DFT results

Q: What does r2SCAN give for CsVO3 (space group Pbcm)?
A: The volume is 19.4 Å³ per atom.
When it is measured, the volume is 19.11 Å³/atom (diffraction).

Task: estimate the optB88-vdW result for orthorhombic Ba3Gd2P4S16 (space group Pbcn) (remark: in its own antiferromagnetic order).
Answer: magnetic moment 0.00 μB per atom

Q: What does PBEsol give for gamma-Si3N4?
A: The volume is 8.3 Å³ per atom.
Experimentally, Si3N4 (P63/m) has a volume of 10.40 Å³/atom (295 K, diffraction).

Q: What does revPBE give for orthorhombic LaRh (space group Cmcm)?
A: The volume is 24.4 Å³ per atom.

Q: What does BEEF-vdW give for monoclinic WO2?
A: The magnetic moment is 0.00 μB per atom.

Q: What does rev-vdW-DF2 give for rock-salt NaCl?
A: The lattice constant a is 5.620 Å.
When it is measured, a = 5.64 Å (298 K).

Task: estimate the rev-vdW-DF2 result for cubic LuIr2 (space group Fd-3m).
Answer: lattice constant a 7.475 Å
As measured, it has a = 7.46 Å (diffraction).

Task: estimate the LAK result for inverse spinel Fe3O4 (remark: the same as without the splitting, since it is a metal in LAK).
Answer: highest phonon at Γ with LO-TO splitting 657 cm⁻¹

Q: What does r2SCAN+D3 give for orthorhombic Ba2YInTe5 (space group Cmc21)?
A: The lattice constant a is 4.543 Å, the lattice constant b is 20.249 Å and the lattice constant c is 14.205 Å.
Experiment gives Ba2YInTe5 (Cmc21) a = 4.514, b = 20.087, c = 14.093 Å (153 K, X-ray diffraction, on the paper's own axes).

Task: estimate the HSE06 result for tetragonal Zn3As2 (space group P42/nmc).
Answer: lattice constant a 8.391 Å and lattice constant c 11.805 Å
Measurements on it find a = 8.32, c = 11.76 Å (Zn3P2 type).

Q: What does vdW-DF2 give for Th3P4-type La3S4?
A: The formation energy is -2.33 eV per atom.
As measured, it has a formation enthalpy of -401 kcal/mol (298 K).

Q: What does revPBE give for malayaite (CaSnSiO5)?
A: The isotropic shear modulus is 53.0 GPa, the isotropic Young's modulus is 135 GPa, the isotropic Poisson's ratio is 0.278, the elastic constant C11 is 136 GPa, the elastic constant C12 is 62.5 GPa and the elastic constant C13 is 51.4 GPa.

Task: estimate the PBE result for NaMgF3 (space group Pnma).
Answer: formation energy -3.22 eV per atom
When it is measured, the formation enthalpy is -1702 kJ/mol, or -3.527 eV/atom (powder, 298 K, precipitation calorimetry).

Q: What does DD-RSH-CAM give for tetragonal Sm2Ti2O5S2 (space group I4/mmm) (on the r2SCAN structure) (remark: 4f levels left out)?
A: The calculated band gap is 2.70 eV.
Measurements on it find a band gap of 2.13 eV.

Q: What does BLYP give for LaTe3 (space group Cmcm) (remark: it relaxed far from the starting structure)?
A: The volume is 51.2 Å³ per atom.

Q: What does rVV10 give for chalcopyrite ZnSnP2?
A: The calculated band gap is 0.48 eV.
Experiment gives it a band gap of 1.66 eV.

Q: What does PBEsol give for Tl4Ta2S11 (space group P-1)?
A: The lattice constant a is 7.673 Å, the lattice constant b is 8.829 Å, the lattice constant c is 13.176 Å, the cell angle α is 73.12 degrees, the cell angle β is 88.88 degrees and the cell angle γ is 85.90 degrees.

Task: estimate the MACE-MPA-0 (a learned potential that was trained on PBE), at its own relaxed structure and not DFT's result for orthorhombic Ba2SiO4.
Answer: volume 16.7 Å³ per atom
As measured, it has a volume of 15.84 Å³/atom (diffraction).

Q: What does PBEsol give for layered perovskite La2Ti2O7 (space group P21) (remark: of the electrons alone, at long wavelengths)?
A: The refractive index is 2.39 and the birefringence is 0.125.

Task: estimate the RPA result for antifluorite Rb2S (space group Fm-3m) (on the r2SCAN+rVV10 structure).
Answer: formation energy -1.24 eV per atom
When Rb2S (Fm-3m) is measured, the formation enthalpy is -361 kJ/mol (298 K).

Task: estimate the LC-ωPBE result for LiGaO2 (space group Pna21) (on the r2SCAN structure).
Answer: calculated band gap 10.55 eV
Experiment gives LiGaO2 (Pna21) a band gap of 5.6 eV (powder, optical band gap).

Q: What does revTPSS give for Ag2CrO4 (space group Pnma)?
A: The formation energy is -0.95 eV per atom.
In experiments on it, the formation enthalpy is -731.74 kJ/mol, or -1.0834 eV/atom (298 K).

Task: estimate the optB86b-vdW result for orthorhombic PbHfO3 (space group Pbam).
Answer: isotropic shear modulus 77.1 GPa, isotropic Young's modulus 195 GPa, isotropic Poisson's ratio 0.263, elastic constant C11 214 GPa, elastic constant C12 95.4 GPa and elastic constant C13 62.5 GPa

Task: estimate the rev-vdW-DF2 result for Fe2TiO4 (space group Imma).
Answer: spin moment of Fe 3.14 μB
In experiments on Fe2TiO4 (phase not stated), the ordered moment is 4.2 μB (for Fe, 4.2 K).

Task: estimate the r2SCAN0 result for Er (space group P63/mmc) (remark: 4f moments left out).
Answer: spin moment of Er 0.42 μB
In experiments on Er (P63/mmc), the ordered moment is 9 μB (hcp, for Er, neutron diffraction).

Q: What does r2SCAN give for orthorhombic Ruddlesden–Popper La4Ni3O10 (space group Cmce)?
A: The magnetic moment is 0.24 μB per atom.

Q: What does LC-ωPBE give for rock-salt LiH (on the r2SCAN structure)?
A: The calculated least direct gap is 8.93 eV.

Task: estimate the PBEsol result for SrCu2O2 (space group I41/amd).
Answer: lattice constant a 5.422 Å and lattice constant c 9.751 Å
Measurements on SrCu2O2 (I41/amd) find a = 5.48 Å (single crystal, X-ray diffraction).

Q: What does vdW-DF3-opt2 give for Ti2AlC MAX phase (space group P63/mmc)?
A: The bulk modulus is 142 GPa.
Measurements on it find a bulk modulus of 139.6 GPa (300 K, resonant ultrasound spectroscopy).

Q: What does RPBE give for orthorhombic MnNb2O6 (space group Pbcn)?
A: The calculated least direct gap is 1.90 eV.

Task: estimate the MS2 result for YNiGe3 (space group Cmmm).
Answer: lattice constant a 4.053 Å, lattice constant b 21.373 Å and lattice constant c 4.047 Å
Measurements on it find a = 4.06, b = 21.529, c = 4.063 Å (SmNiGe3-type orthorhombic, powder XRD, on the paper's own axes).

Task: estimate the G₀W₀@PBE result for rhombohedral CsGeI3 (space group R3m) (on the r2SCAN+rVV10 structure).
Answer: calculated band gap 1.29 eV
In the lab, CsGeI3 (R3m) shows a band gap of 1.6 eV.